Au4Ru [No. 166]; SevenNet-0 (machine-learned potential) (remark: without LO-TO splitting); highest optical phonon frequency at Γ 281 cm-1
Ba2SrCaTi4O12 [I4/mmm], -3% biaxial strain in the (110) plane; rigid-ion Morse (force field); cell volume per atom 12 Å³/atom
Pb2SSe [Pmmn]; MACE-MPA-0 (machine-learned potential); cell volume per atom 29 Å³/atom
AuGaSi [No. 216]; DFT (PBE) (remark: without LO-TO splitting); highest optical phonon frequency at Γ 197 cm-1
K2TaNbO6 [Fm-3m]; r2SCAN meta-GGA; energy relative to the P4mm phase 2.59 meV atom⁻¹
cubic potassium niobate; MACE-MPA-0 (machine-learned potential); G_VRH 101.3 GPa; VRH Young's modulus 250.7 GPa; elastic tensor component C11 336.6 GPa; elastic tensor component C12 70.38 GPa; elastic tensor component C44 84.28 GPa; polycrystalline Poisson's ratio ν (Hill average) 0.237; vs measured: C11 = 255 GPa (cubic, high-temperature cubic phase), C12 = 80 GPa (cubic, high-temperature cubic phase), C44 = 90 GPa (cubic perovskite)
As2F12LiNa [No. 166], at a pressure of 3 GPa; DFT (PBEsol); calculated energy gap 4.8 eV
NiSeTe [No. 156], +2% strain applied along the [0001] axis; r2SCAN meta-GGA; electronic DOS in a window of about ±0.2 eV centered on the Fermi energy 0.434 states/eV per atom; mean magnitude of the group velocity on the Fermi surface 5.512 10⁵ m/s
zinc-blende cadmium sulfide, +1.5% strain along [111], no Poisson relaxation; revPBE+D3; total energy per atom referenced to zero strain 1.717 meV atom⁻¹; uniaxial stress (tension positive) 1.419 GPa
BiFeV [No. 216]; PET-OMat-S (machine-learned potential); longitudinal acoustic velocity (polycrystalline average) 4.215 km/s; v_t (polycrystal) 1.593 km/s; Θ_D (elastic) 207.4 K
TaNb5N6 [R32], at 3 GPa; BLYP; electronic DOS in a window of about ±0.4 eV centered on the Fermi energy 0.126 states/eV per atom
Sn3ZnO4, sheet; revPBE+D3(BJ); calculated smallest direct gap 2.735 eV
BiO3Sc [No. 161]; GW (G₀W₀@PBE); calculated energy gap 4.1 eV
high quartz (silica), -0.75% strain applied along the [0001] axis; BKS (force field); cell volume per atom 14 Å³/atom; vs measured: unstrained SiO2 (P6222): volume = 13.23 Å³/atom (diffraction)
β-Fe2O5P [No. 141]; DFT (PBEsol); cell volume per atom 11 Å³/atom; vs measured: volume = 11.13 Å³/atom (17 K, diffraction)
TaSi3C4 [P3m1], -3% uniaxial strain along [11-20]; r2SCAN meta-GGA; cell volume per atom 11 Å³/atom
MoS2, sheet, +1.2% biaxial strain in its plane; non-SCC DFTB+LJ (tight binding); total energy per atom referenced to zero strain 5.849 meV atom⁻¹; mean normal membrane stress (tension positive) 2.483 N/m
Al2NP [No. 160]; DFT-LDA; elastic tensor component C44 51.00 GPa
Ba2O6RuSn [No. 225]; MACE-MPA-0 (machine-learned potential); G_VRH 69.10 GPa; VRH Young's modulus 175.9 GPa; polycrystalline Poisson's ratio ν (Hill average) 0.273; longitudinal acoustic velocity (polycrystalline average) 5.667 km/s; v_t (polycrystal) 3.165 km/s; Θ_D (elastic) 433.1 K
LaScO3 (lanthanum scandate) [No. 156]; GW (G₀W₀@PBE); calculated smallest direct gap 5.588 eV; vs measured: LaScO3 (Pnma): band gap = 6.0 eV (onset of optical conductivity)
CrC [Fm-3m]; DFT-LDA; electronic DOS in a window of about ±0.2 eV centered on the Fermi energy 1.012 states/eV per atom; mean magnitude of the group velocity on the Fermi surface 3.294 10⁵ m/s
hexagonal close-packed yttrium; MACE-MPA-0 (machine-learned potential); cell volume per atom 32 Å³/atom; vs measured: volume = 33.01 Å³/atom (diffraction)
AsCoCs2I [No. 46]; PET-OMat-S (machine-learned potential); cell volume per atom 40 Å³/atom
CoFeO6Sr2 [No. 123]; DFT (PBEsol); unit cell dimension a 3.775 Å; lattice parameter c 7.605 Å; calculated density 5.916 g/cc; mean NN distance 2.039 Å